At the HSE06 level, iridium monosilicide (P2₁/c) (-2.4% equibiaxial strain in (001)) shows a mean atomic volume of 13 Å³/atom. Experiment gives unstrained IrSi (Pnma) a volume of 13.99 Å³/atom (diffraction).